DFT results

As measured, unstrained NbSe2 (P63/mmc) has a band gap of 0 eV (a metal, no gap). With rVV10, we obtain for 1T-NbSe2 in P-3m1 (+2.4% uniaxial strain along [11-20]) a calculated Eg of 0.00 eV. With PBEsol, we obtain for MnRu2Co3 in C2/m (remark: doubtful) a ΔEf of 0.14 eV/atom. With PET-OMat-S (machine-learned potential), we obtain for Be8Ta3Ti in Fmmm an isotropic shear modulus μ (Hill approximation) of 140.4 GPa, a Young's modulus (Voigt–Reuss–Hill average) of 322.3 GPa, a Poisson's ratio (Voigt–Reuss–Hill average) of 0.148, a polycrystalline longitudinal elastic wave velocity vl of 6.513 km s⁻¹, a transverse elastic wave velocity in the polycrystal of 4.187 km s⁻¹ and a θD^el of 607.2 K. With mBJ, we obtain for CaZnO2 in Pmmn ((001) plane strained biaxially by +2.4%) a calculated Eg^dir of 4.743 eV. Calculations on Mn4Sb2AsP in P-3m1 with r2SCAN yield a transverse elastic wave velocity in the polycrystal of 2.283 km s⁻¹ and a θD^el of 290.8 K. With PBEsol, we obtain for MnFe2Pt2Ni5 in P4mm a near-Fermi-level density of states (DOS, window half-width ≈ 0.2 eV) of 1.292 states/eV per atom, a spin polarization around the Fermi energy of -36.76 % and a maximum local spin moment of 3.210 μ_B. With r2SCAN+rVV10, we obtain for C3H3N7S3 in P-1 (under 1.5 GPa pressure) (remark: doubtful) an electron effective mass of 1.05 m₀. With LDA, we obtain for Ni2SSe2 in R-3m a calculated Eg of 0.00 eV. Calculations on CSe2 in Pbcn with DD-RSH-CAM yield a calculated Eg^dir of 3.936 eV. With MACE-MPA-0 (machine-learned potential), we obtain for Ba3Bi2C7 in I4/mmm (remark: without LO-TO splitting) a highest-frequency Γ mode without LO–TO splitting of 660 cm-1. Measurements on unstrained TiRu (Pm-3m) find a = 3.06 Å. With r2SCAN, we obtain for B2 TiRu (-0.5% [111] uniaxial strain) a unit cell dimension a of 3.068 Å, a mass per unit volume of 8.565 g/cm^3, an average nearest-neighbour interatomic distance of 2.645 Å, a distance from ruthenium to the closest atom in its first coordination shell of 2.645 Å, a longest center-to-vertex distance in the Ru coordination polyhedron of 2.661 Å and an avg. transverse strain εT of 0.166 %. Calculations on TiWInC in P63mc with HSE06 yield a calculated Eg of 0.00 eV. Calculations on AuMnO2 in R-3m with PBEsol+DMFT yield a largest screened d-shell local moment in the paramagnetic phase of 3.922 μ_B and a highest instantaneous on-site magnetic moment of the d electrons of 3.997 μ_B. Calculations on CsCrSO6 in P312 with mBEEF yield a hole eff. mass (directional harmonic avg.) of 1.502 m₀ and a maximum local spin moment of 1.242 μ_B. Measurements on ScAs (Fm-3m) find a volume of 20.39 Å³/atom (diffraction). Calculations on ScAs in P63/mmc with PET-OMat-S (machine-learned potential) yield a V/N of 21.3 Å^3/atom. With PBEsol, we obtain for Sr2FeCrSe6 in Fm-3m (under 2 GPa pressure) a magnetic moment per atom of 0.59 μB per atom.